Calculated properties

KAlSiO$_4$ (space group I-4), biaxially strained by +3.6% in the (110) plane, cell otherwise fixed / HSE06 / calculated lowest direct band-gap energy E$_{dir}$ 5.997 eV
AsTaO$_4$ (space group Cmc2$_1$) / HSE06 / calculated lowest direct band-gap energy E$_{dir}$ 4.340 eV
CdHg3ZnS5 (space group R3m), at 2 GPa / HSE06 / calculated lowest direct band-gap energy E$_{dir}$ 0.972 eV
BiSb$_3$Se$_6$ (space group Pm) / HSE06+D3(BJ) / calculated lowest direct band-gap energy E$_{dir}$ 0.292 eV
Cs$_4$SSe (space group R-3m) / ωB97X / calculated lowest direct band-gap energy E$_{dir}$ 6.881 eV
RuAl$_2$ (space group I4/mmm), uniaxial [001] strain of +2.25% / rSCAN (remark: doubtful: the gap is so narrow that the bands may be crossed or inverted) / calculated lowest direct band-gap energy E$_{dir}$ 0.670 eV
CdIn2S4 (space group P-42m) / HSE03 / calculated lowest direct band-gap energy E$_{dir}$ 2.238 eV [experiment: CdIn2S4 (Fd-3m): smallest direct gap 2.47 eV (300 K, photovoltaic effect)]
post-perovskite magnesium metagermanate / LDA / calculated lowest direct band-gap energy E$_{dir}$ 2.856 eV [experiment: MgGeO3 (Pbca): optical gap 5.68 eV (polycrystal, 295 K, diffuse reflectance)]
Ba$_3$Ta$_2$O$_8$ (space group R-3m) / HSEsol / calculated lowest direct band-gap energy E$_{dir}$ 5.974 eV
NaCl-type caesium fluoride, +2.25% (001) biaxial strain / HSE06@PBE / calculated lowest direct band-gap energy E$_{dir}$ 7.587 eV
Ga$_3$AlPAs$_3$ (space group R3m), -2.4% (11-20) biaxial strain / r2SCAN / calculated lowest direct band-gap energy E$_{dir}$ 1.333 eV
Cd$_2$Mg$_2$SSe$_3$ (space group Amm2) / PBEsol / calculated lowest direct band-gap energy E$_{dir}$ 1.472 eV
rubidium hydride (space group R3m) / HSE06 / calculated lowest direct band-gap energy E$_{dir}$ 3.930 eV [experiment: RbH (Fm-3m): band gap 4.91 eV (powder, optical transmission)]
strontium gallate (space group P2$_1$) / DD-r²SCANH / calculated lowest direct band-gap energy E$_{dir}$ 6.422 eV
MgSbSe$_2$I (space group C2/m), uniaxial [100] strain of +1.6% / HSE06 / calculated lowest direct band-gap energy E$_{dir}$ 1.947 eV
CsInBr$_2$ (space group C2/c) / HISS / calculated lowest direct band-gap energy E$_{dir}$ 3.155 eV
SrHfV$_2$O$_8$ (space group C2/m), uniaxial [001] strain of -0.75% / r²SCAN0 / calculated lowest direct band-gap energy E$_{dir}$ 5.740 eV
zinc gallium oxide spinel, uniaxial [110] strain of +1.5% / B1WC / calculated lowest direct band-gap energy E$_{dir}$ 4.184 eV
half-Heusler TaRhSn, biaxially strained by +4.5% in the (001) plane, cell otherwise fixed / HSE06 / calculated lowest direct band-gap energy E$_{dir}$ 1.725 eV
Cs2SeCl4Br2 (space group I4/mmm), -1.5% biaxial strain in the (001) plane / TASK / calculated lowest direct band-gap energy E$_{dir}$ 3.084 eV
Ag$_2$HgGeS$_2$Te$_2$ (space group C2), uniaxial [010] strain of -3% / r²SCANh / calculated lowest direct band-gap energy E$_{dir}$ 0.736 eV
Rb4HFBr2 (space group P2/m) / HSE06 / calculated lowest direct band-gap energy E$_{dir}$ 4.918 eV / arithmetic mean of the Voigt and Reuss shear moduli 7.22 GPa / Young's modulus (Voigt–Reuss–Hill average) 18.45 GPa / Poisson's ratio (Voigt–Reuss–Hill average) 0.278 / longitudinal wave velocity of the polycrystalline aggregate 2.677 km s⁻¹ / shear sound speed (polycrystalline) 1.485 km s⁻¹
magnesium germanium nitride (space group R-3m), biaxially strained by +3% in the (10-10) plane, cell otherwise fixed / PBEsol+D3(BJ) / calculated lowest direct band-gap energy E$_{dir}$ 2.370 eV [experiment: MgGeN2 (Pna21): band gap 4.28 eV (film, optical transmittance)]
KLiZnTe$_2$ (space group I-4m2) / PBEsol / calculated lowest direct band-gap energy E$_{dir}$ 1.587 eV